Simulation summary

| Compound | Symmetry | System | measured | Theory | Remark | Result |
|---|---|---|---|---|---|---|
| ordered MoS0.5Se1.5 | P-3m1, No. 164 | biaxial ε_∥ = -1.5%, (0001) plane | - | r2SCAN+D3(BJ) | - | a 3.216 Å; lattice constant c 25.86 Å; density ρ 6.606 g/cm³; average nearest-neighbor distance ⟨d_NN⟩ 2.475 Å; minimum distance from Mo to its nearest neighbors 2.404 Å; maximum distance from Mo to its first-shell neighbors 2.516 Å |
| cubic CdCl3Cs | - | biaxial ε_∥ = -3%, (001) plane | - | GGA-PBE | - | E_strained − E_unstrained 10.83 meV per atom; avg. in-plane stress (+ = tension) -2.050 GPa |
| AlO6Pr2Ti | R-3, No. 148 | -0.5% [0001] uniaxial strain | - | GGA-PBE | - | highest spin magnetic moment among all atomic sites 2.126 Bohr magnetons |
| CO4Si | Cmmm, No. 65 | - | - | r2SCAN+rVV10 | - | ΔE_f -1.0 eV/atom |
| ordered MgZr0.5Hf0.5O3 | P4/mmm, No. 123 | - | - | SevenNet-l3i5 (machine-learned potential) | without LO-TO splitting | maximum zone-center phonon frequency (no LO-TO splitting) 878 cm^-1 |
| ordered Sc0.5In0.5N | P4/mmm, No. 123 | - | - | r²SCAN | - | V/N 12 Å3/atom |
| Be2ClGaN2 | P-6m2, No. 187 | - | - | HSE06@PBE | - | calculated VBM–CBM gap 2.1 eV |
| anti-La2O3-type Mg3Sb2 | - | biaxial ε_∥ = -1%, (11-20) plane | - | MS2 | - | E_strained − E_unstrained 1.277 meV per atom; avg. in-plane stress (+ = tension) -0.785 GPa |
| Al6Cu2Ir | P2/m, No. 10 | - | - | PET-OMAD-S (machine-learned potential) | - | V/N 16 Å3/atom |
| GeO8Si2Ti | P3m1, No. 156 | at p = 5 GPa | - | r²SCAN | - | dilatation ΔV/V -3.639 % |
| ordered Hf0.5Zr0.5MoN2 | P-6m2, No. 187 | - | - | DFT-LDA | - | electronic density of states near the Fermi level (within about 0.4 eV) 0.299 states/eV per atom |
| HfTaW | Imma, No. 74 | - | - | DFT-LDA | - | electronic density of states near the Fermi level (within about 0.2 eV) 1.056 states/eV per atom |
| ordered Si0.5Sn0.5 | Pmma, No. 51 | biaxial ε_∥ = -0.8%, (001) plane | - | PBE0 | - | calculated VBM–CBM gap 0.0 eV |
| ordered Sr0.5Ca0.5TiO3 | I-42m, No. 121 | biaxial ε_∥ = -2.4%, (001) plane | - | r2SCAN+D3(BJ)-ATM | doubtful | average electron effective mass 0.92 m_0 |
| WMo3O12 | Pm | - | - | rev-vdW-DF2 | - | average electron effective mass 0.88 m_0 |
| Co2Pd | Immm, No. 71 | biaxial ε_∥ = +3%, (001) plane | - | GGA-PBEsol | - | maximum distance from Pd to its first-shell neighbors 2.667 Å; ε_⊥ (normal to the (001) plane) -2.681 % |
| ordered Na0.5Li0.5Ta0.5Nb0.5Se3 | R3, No. 146 | - | - | GGA-PBEsol | - | reciprocal of the direction-averaged inverse hole effective mass 0.387 m_0 |
| ordered W0.5Mo0.5S2 | R3m, No. 160 | +2% [11-20] uniaxial strain | - | PBE+D3(BJ) | - | average electron effective mass 0.67 m_0 |
| Ba3SeTe2 | P-6m2, No. 187 | - | - | GGA-PBEsol | - | density ρ 5.161 g/cm³; average nearest-neighbor distance ⟨d_NN⟩ 3.407 Å; a 4.734 Å; lattice constant c 12.37 Å; first-shell ⟨d⟩ at the Ba site 3.472 Å |
| Ca4ZnBi | P4mm | - | - | PET-MAD-S 1.6 (machine-learned potential) | - | wavenumber of the lowest-lying optical phonon at the Brillouin zone centre (negative if imaginary) 67.37 cm^-1 |
| Mo4Te3 | R-3m, No. 166 | - | - | SevenNet-0 (machine-learned potential) | doubtful: it includes the strain energy of another functional's geometry | ΔE_f 0.3 eV/atom |
| CrF6FeNa2 | C2/m, No. 12 | -3% equibiaxial strain in (001), other strain components zero | - | GGA-PBE | - | average nearest-neighbor distance ⟨d_NN⟩ 2.101 Å; minimum distance from F to its nearest neighbors 1.960 Å; maximum distance from F to its first-shell neighbors 2.306 Å |
| SnMg | Fm-3m | - | - | DFT-LDA | - | electronic density of states near the Fermi level (within about 0.2 eV) 0.594 states/eV per atom; average v_F 9.944 10⁵ m/s |
| Au2GaGd2P | P-6m2, No. 187 | at p = 4 GPa | - | GGA-PBEsol | - | net magnetization 2.4 μB per atom |
| B2 ErZn | Pm-3m | - | - | GGA-PBEsol | - | net magnetization 1.2 μB per atom |
| Ba2OTe | P3m1 | - | Ba2OTe (P4/nmm): optical gap 2.93 eV (for light polarised perpendicular to c, at an unstated temperature, by optical absorption, on a thin flake of a single crystal) | HSE | - | calculated VBM–CBM gap 2.0 eV |
| ordered In0.5Ga0.5As | R-3m, No. 166 | - | - | RPBE | doubtful | average v_F 7.726 10⁵ m/s |
| InKOS | Pmm2, No. 25 | - | - | WC | doubtful: the gap is so narrow that the bands may be crossed or inverted | calculated minimum direct band gap 0.343 eV |
| ordered Co2In0.5Ga0.5 | P-6m2, No. 187 | - | - | MACE-MPA-0 (machine-learned potential) | - | wavenumber of the lowest-lying optical phonon at the Brillouin zone centre (negative if imaginary) -108.3 cm^-1 |
| O6Te2Ti | P2_1/c, No. 14 | - | - | GGA-PBE | - | calculated minimum direct band gap 3.031 eV |
| cubic spinel CdIn2O4 | - | - | - | SCAN | doubtful: it includes the strain energy of another functional's geometry | ΔE_f -1.7 eV/atom |
| Hf2ZrMoSi4 | Pmmm | - | - | TPSS | doubtful: it includes the strain energy of another functional's geometry | ΔE_f -0.4 eV/atom |